DFT results

orthorhombic BaSrPdAg (Amm2, No. 38), (001) biaxial strain, ε = +2% / PET-OMat-S (machine-learned potential) (remark: without LO-TO splitting) / highest phonon wavenumber at q = 0 (without LO–TO splitting): 117 cm^-1
orthorhombic FeGeO$_{3}$ (Pmma, No. 51), using the CuGeO$_{3}$ cell parameters / HSE / net spin moment: 0.80 μ_B/atom
monoclinic BaCa$_{3}$Ag$_{4}$Sn$_{4}$ (C2, No. 5) / MS2 (remark: doubtful: it includes the strain energy of another functional's geometry) / formation energy per atom: -0.52 eV/atom
tetragonal LaAg$_{3}$Ga (I4mm, No. 107) / r²SCAN / formation energy per atom: -0.28 eV/atom
rhombohedral BaTa$_{2}$As$_{2}$O$_{11}$ (R-3m, No. 166) / MS0 / calculated bandgap: 3.09 eV
rhombohedral PbSiCSn (R3m, No. 160) / LDA / bulk modulus B: 60 GPa
GdZn2Al2 (I4/mmm) / GGA-PBEsol (remark: without LO-TO splitting) / highest phonon wavenumber at q = 0 (without LO–TO splitting): 300 cm^-1
B3NP2 (Imm2), +3% uniaxial strain along [010] / HSE / calculated smallest direct gap: 1.858 eV
LaNiPdAs2 (I-4m2), +1% biaxial strain in the (110) plane / GGA-PBEsol / cell parameter a: 4.197 Å / c: 10.28 Å / volumetric mass density: 8.325 g/cm3 / average nearest-neighbor distance ⟨d$_{NN}$⟩: 2.604 Å / shortest Pd–X distance (X in the first shell): 2.452 Å / largest Pd–ligand distance in the first coordination shell: 2.452 Å
Sc2CdIn (Fm-3m) / BEEF-vdW / lowest ω$_{opt}$(Γ) (< 0 if imaginary): 111.9 cm^-1
orthorhombic Au$_{5}$ZnAl$_{2}$ (Cmmm, No. 65) / LDA / calculated bandgap: 0.00 eV
wolframite InTaO$_{4}$ (P2/c, No. 13) / MACE-MPA-0 (machine-learned potential) / mean atomic volume: 12.5 Å³ per atom [measured: volume 11.98 Å³/atom (diffraction)]
trigonal ScGa$_{4}$AlSb$_{6}$ (P3m1, No. 156) / PET-OMAD-S (machine-learned potential) / formation energy per atom: -0.15 eV/atom
monoclinic NaAlSe$_{2}$ (C2, No. 5), ε_[010] = +2.4%, uniaxial / SCAN / calculated smallest direct gap: 3.315 eV
ReB2-type RuB$_{2}$, ε_[0001] = -1%, uniaxial / r²SCAN / mean transverse strain ε$_{trans}$: 0.268 %
rhombohedral MgRh$_{5}$ (R32, No. 155), (0001) biaxial strain, ε = +1.2% / PET-OMat-S (machine-learned potential) / mean atomic volume: 14.6 Å³ per atom
BaSrCrTaO6 (F-43m), at 8 GPa / GGA-PBEsol (remark: not the ground state) / lowest ω$_{opt}$(Γ) (< 0 if imaginary): 65.46 cm^-1
rhombohedral TaV$_{2}$MoSe$_{6}$ (R3, No. 146), under 5 GPa pressure / WC (remark: doubtful) / net spin moment: 0.26 μ_B/atom
TiCoSi (P4/nmm), at 15 GPa / PBEsol+DMFT / maximum long-time d-shell magnetic moment in the paramagnetic phase: 0.147 μ_B / maximum instantaneous local moment of a d shell: 1.624 μ_B / mass enhancement m*/m: 1.230
triclinic ZrSe$_{2}$Cl$_{2}$ (P-1, No. 2) / PET-OMAD-S+D3(BJ) (machine-learned potential) (remark: without LO-TO splitting) / highest phonon wavenumber at q = 0 (without LO–TO splitting): 322 cm^-1
orthorhombic Ta$_{2}$NbW$_{3}$ (Cmmm, No. 65) / MACE-MPA-0 (machine-learned potential) (remark: without LO-TO splitting) / highest phonon wavenumber at q = 0 (without LO–TO splitting): 204 cm^-1
orthorhombic BaSi$_{2}$, ε_[001] = +0.5%, uniaxial / DD-r2SCANH / calculated bandgap: 1.41 eV [measured: unstrained BaSi2 (orthorhombic BaSi2 type, Pnma): band gap 1.3 eV (300 K, indirect)]
orthorhombic IF$_{3}$ (Cmc2$_{1}$, No. 36) / r2SCAN+D3(BJ) (remark: doubtful; without LO-TO splitting) / highest phonon wavenumber at q = 0 (without LO–TO splitting): 610 cm^-1
cubic Cs$_{2}$TlGaCl$_{6}$ (Fm-3m, No. 225) / HSE / calculated bandgap: 3.40 eV